DFT results

γ-germanium nitride, (001) in-plane biaxial strain of +0.75%
functional: PET-MAD-S 1.6 (machine-learned potential)
volume per atom: 10.0 Å^3/atom

MgLu2O4 (space group I4/mmm), at 1.5 GPa
functional: GGA-PBE
volume per atom: 11.8 Å^3/atom

Co2P (space group Fm-3m)
functional: GGA-PBE
volume per atom: 11.5 Å^3/atom
measured: Co2P (Pnma): volume 10.92 Å³/atom (diffraction)

TaNbC2 (space group C2/m)
functional: PET-OMat-S (machine-learned potential)
volume per atom: 11.3 Å^3/atom

L10 FePd (space group P4/mmm), at 1.5 GPa
functional: DFT-LDA
volume per atom: 12.7 Å^3/atom

In3AlSb2As2 (space group C2), (100) in-plane biaxial strain of +0.8%
functional: r²SCAN
volume per atom: 30.3 Å^3/atom

MgZnO2 (space group P3m1), -2% [0001] uniaxial strain
functional: GGA-PBEsol
volume per atom: 11.7 Å^3/atom

barium stannate (space group I4/m)
functional: rigid-ion Morse (force field)
volume per atom: 16.7 Å^3/atom
measured: BaSnO3 (Pm-3m): volume 13.87 Å³/atom (diffraction)

Y2Sc2AlN5 (space group R3m)
functional: PET-OMAD-S (machine-learned potential)
volume per atom: 11.8 Å^3/atom

AlB2N3 (space group Cmc2_1), at 16 GPa
functional: GGA-PBE
volume per atom: 7.0 Å^3/atom

face-centered cubic iridium
functional: rSCAN
volume per atom: 14.2 Å^3/atom
measured: volume 14.15 Å³/atom (diffraction)

FeMn2CSn (space group P4/mmm)
functional: SevenNet-0 (machine-learned potential)
volume per atom: 11.9 Å^3/atom

Mg2SSe (space group P-4m2)
functional: GGA-PBEsol
volume per atom: 24.3 Å^3/atom

Mn3Fe3Sn2N2 (space group P-4m2)
functional: PET-OMat-S (machine-learned potential)
volume per atom: 12.1 Å^3/atom

HfZr2TiO8 (space group P-42m)
functional: GGA-PBEsol
volume per atom: 10.7 Å^3/atom

W3Al (space group Immm), +3.6% [001] uniaxial strain
functional: GGA-PBE
volume per atom: 16.0 Å^3/atom

zinc-blende scandium nitride
functional: optB86b-vdW
volume per atom: 14.4 Å^3/atom
measured: ScN (Fm-3m): volume 11.46 Å³/atom (diffraction)

KNaF2 (space group R-3m)
functional: vdW-DF-cx
volume per atom: 16.1 Å^3/atom

GeSiS2Se2 (space group C2), +1% [001] uniaxial strain
functional: GGA-PBEsol
volume per atom: 24.8 Å^3/atom

Mo2RuCo (space group P4/mmm)
functional: MACE-MPA-0 (machine-learned potential)
volume per atom: 14.0 Å^3/atom

Ca2TiSnO6 (space group Fm-3m)
functional: GGA-PBEsol
volume per atom: 12.2 Å^3/atom

Al2TeSe (space group P6_3mc)
functional: rev-vdW-DF2
volume per atom: 28.2 Å^3/atom

LiLa4CoO8 (space group Cmmm)
functional: PBE+U
volume per atom: 13.2 Å^3/atom

Y6TaNbO14 (space group C2/m), (010) in-plane biaxial strain of -1.5%
functional: GGA-PBE
volume per atom: 13.2 Å^3/atom